DFT results

When rhombohedral SrSnZr2O6 (space group R3, #146) (at 16 GPa) is calculated with DD-r2SCANH, the calculated smallest direct gap is 4.351 eV.
When tetragonal Ba3CaAg4Se2Te2F4 (space group I4mm, #107) (+1.6% biaxial strain in the (001) plane) is calculated with DFT (PBEsol), the volume is 22.2 Å³ per atom.
We ran r2SCAN meta-GGA on HfNbC2 (space group P4/mmm) and found that its density is 10.40 g/cm³, its mean distance to the nearest neighbour is 2.272 Å, its lattice constant a is 3.222 Å, its lattice constant c is 4.545 Å and its mean distance from the Hf site to its 6 nearest neighbours is 2.276 Å.
When SrMoS4 (space group I41/amd) is calculated with TASK, the hole mass (harmonic mean over directions) is 2.212 m_e.
When orthorhombic TiRu6Si5 (space group Cmmm, #65) is calculated with HSE03, the calculated band gap is 0.00 eV.
We ran PET-OMat-S (machine-learned potential) on trigonal Ru5Co7 (space group P3m1, #156) and found that its formation energy is 0.11 eV per atom.
We ran EAM (force field) on cubic Zr3Ni (space group Pm-3n, #223) and found that its volume is 19.8 Å³ per atom.
We ran SOGGA11 on β-plutonium(III) oxide (+2.4% uniaxial strain along [11-20]) (remark: doubtful) and found that its calculated band gap is 0.00 eV.
When tetragonal TiRu4Ge3 (space group I4/mmm, #139) is calculated with r2SCAN meta-GGA, the formation energy is -0.47 eV per atom.
We ran PET-OMat-S (machine-learned potential) on orthorhombic Co2AgNi2Al5 (space group Amm2, #38) and found that its volume is 12.7 Å³ per atom.
When hexagonal ZrPo (space group P6_3/mmc, #194) is calculated with PET-MAD-S 1.6 (machine-learned potential) (remark: without LO-TO splitting), the highest zone-center phonon frequency is 168 cm⁻¹.
We ran r2SCAN meta-GGA on Ga4NPAs2 (space group I-42m) and found that its volume is 18.8 Å³ per atom.
We ran r2SCAN+D3(BJ) on monoclinic indium(II) selenide (InSe) (space group C2/m, #12) (+2% uniaxial strain along [100], other dimensions held) (remark: doubtful: it relaxed to a cell whose proportions differ from the given one's by over 8%) and found that its calculated smallest direct gap is 1.547 eV. As measured, unstrained InSe (rhombohedral, R3m) has a smallest direct gap of 1.35 eV.
We ran r2SCAN meta-GGA on Cs2O (space group Pnnm) and found that its formation energy is -1.08 eV per atom. Experiment gives Cs2O (anti-CdCl2 type, R-3m) a formation enthalpy of -346 kJ/mol.
We ran r2SCAN meta-GGA on monoclinic Ag2ZnSiSe2Te2 (space group C2, #5) (+2% uniaxial strain along [100]) and found that its mean electron effective mass is 0.11 electron masses.
When tetragonal MgCdZnHgS4 (space group I-4, #82) is calculated with r2SCAN meta-GGA, the calculated smallest direct gap is 1.741 eV.
When C20H10N2 (space group P-1) (at 1.5 GPa) is calculated with r2SCAN+D3(BJ), the volume is 9.1 Å³ per atom. In the lab, C20H10N2 (P-1) at ambient pressure shows a volume of 10.24 Å³/atom (100 K, diffraction).
We ran HLE17 on trigonal Ba3CaHf2O8 (space group P-3m1, #164) (remark: doubtful) and found that its hole mass (harmonic mean over directions) is 2.461 m_e.
When hexagonal Sr2PdLiAs2 (space group P-6m2, #187) (+0.5% uniaxial strain along [010]) is calculated with r2SCAN meta-GGA, the density of states within about 0.2 eV of the Fermi level is 0.468 states/eV per atom, the energy relative to the unstrained cell is 0.178 meV/atom and the uniaxial stress, positive in tension is 0.539 GPa.
We ran DFT (PBEsol) on hexagonal HfZr5Se6 (space group P-62m, #189) and found that its volume is 21.9 Å³ per atom.
We ran HSE06 hybrid DFT on rhombohedral Pb2CdSnTe4 (space group R3m, #160) and found that its calculated smallest direct gap is 0.993 eV.
When MoPd (space group R-3m) is calculated with MS2 (remark: doubtful: it includes the strain energy of another functional's geometry), the energy relative to the Pmma structure is 139.6 meV/atom.
When monoclinic MoW5Ir4Ni2 (space group Cm, #8) (+2.4% biaxial strain in the (001) plane, other dimensions held) is calculated with r2SCAN meta-GGA, the mean distance to the nearest neighbour is 2.728 Å, the shortest distance from Ni to its first shell of neighbours is 2.675 Å and the longest distance from Ni to its first shell of neighbours is 2.820 Å.
When orthorhombic CsLaCdTe3 (space group Cmcm, #63) (+0.75% uniaxial strain along [100]) is calculated with HSE06 hybrid DFT, the volume is 41.4 Å³ per atom. Experiment gives unstrained CsLaCdTe3 (Cmcm) a volume of 39.28 Å³/atom (293 K, diffraction).
When orthorhombic Zr2Al3 (space group Cmcm, #63) is calculated with optB86b-vdW, the calculated band gap is 0.00 eV.
We ran HSE06 hybrid DFT on cubic Ba2UCrO6 (space group Fm-3m, #225) and found that its calculated band gap is 3.82 eV.
We ran DFT (PBEsol) on Mn2FePtNi8 (space group Cm) (-0.8% biaxial strain in the (100) plane) and found that its net magnetic moment is 1.19 μB per atom.
When orthorhombic W2Co2Ni3 (space group Cmmm, #65) is calculated with EAM (force field), the lowest optical phonon at the zone centre (negative if imaginary) is -110.4 cm⁻¹.
We ran DFT (PBEsol) on cubic trihafnium tetranitride (space group I-43d, #220) (+1.5% biaxial strain in the (110) plane) and found that its energy relative to the unstrained cell is 6.813 meV/atom and its mean in-plane stress, positive in tension is 6.619 GPa.
When orthorhombic AgAuBi8 (space group C222, #21) is calculated with MS2 (remark: doubtful: it includes the strain energy of another functional's geometry), the formation energy is 0.05 eV per atom.
We ran TASK on orthorhombic MgSiSbAs (space group I2_12_12_1, #24) and found that its hole mass (harmonic mean over directions) is 0.273 m_e.
When Ni3In2Se2 shandite is calculated with TPSS, the density of states within about 0.2 eV of the Fermi level is 0.538 states/eV per atom.